Simulation summary

Formula & Space group & Case & Method & Remark & Result & experiment \\
\hline
HfNb$_{3}$N$_{4}$ & Imm2, No. 44 & - & r²SCAN & - & longest distance from Hf to its first shell of neighbours 2.241 Å & - \\
LuTaO$_{4}$ & Pc, No. 7 & - & LDA & without LO-TO splitting & top optical phonon 827 cm⁻¹ & - \\
Ga$_{5}$P$_{2}$AsSb$_{2}$ & Cm, No. 8 & -3% uniaxial strain along [001] & GGA-PBEsol & - & longest distance from Ga to its first shell of neighbours 2.631 Å; mean transverse strain 0.633 % & - \\
ZrNBr & Cmmm & at 6 GPa & GGA-PBE & - & lattice constant a 6.762 Å; lattice constant b 9.844 Å; lattice constant c 3.337 Å; density 5.537 g/cm³; mean distance to the nearest neighbour 2.281 Å; mean distance from the Zr site to its first shell of neighbours 2.107 Å & - \\
MnFeNi2 & Pmmm & +1% biaxial strain in the (001) plane & MEAM (force field) & - & energy relative to the unstrained cell 2.143 meV/atom; mean in-plane stress, positive in tension 2.922 GPa & - \\
LaNbO$_{4}$ & P$\bar{4}$m2, No. 115 & - & GGA-PBEsol & - & volume 12 Å³ per atom & LaNbO4 (C2/c): volume = 13.85 Å³/atom (diffraction) \\
InGaO$_{3}$ & P6$_{3}$/mmc, No. 194 & +0.8% biaxial strain in the (0001) plane & PBE0@PBE & - & theoretical smallest direct gap 3.685 eV & unstrained InGaO3 (β-Ga2O3 type, C2/m): band gap = 3.3 eV (approximate) \\
Al$_{3}$PAsSb & P3m1, No. 156 & -1.5% biaxial strain in the (0001) plane & GW (G0W0@PBE) & - & theoretical band gap 0.9 eV & - \\
CaRh$_{2}$O$_{4}$ & Fd$\bar{3}$m, No. 227 & +4.5% uniaxial strain along [111] & HSE06@PBE & - & theoretical band gap 2.8 eV & - \\
Pt$_{4}$PbBi$_{2}$Sb & Pmm2, No. 25 & +1.5% biaxial strain in the (001) plane & GGA-PBE & - & density of states within about 0.2 eV of the Fermi level 0.482 states/eV per atom; mean in-plane stress, positive in tension 2.023 GPa & - \\
tetragonal BiOBr & - & - & PBE+D3 & - & volume 21 Å³ per atom & volume = 20.64 Å³/atom (diffraction) \\
rock salt SiC & - & - & r2SCAN+D3(BJ) & doubtful: it includes the strain energy of another functional's geometry & energy of formation 0.4 eV per atom & SiC (phase not stated): formation enthalpy = -65.3 kJ/mol, or -0.338 eV/atom (298 K) \\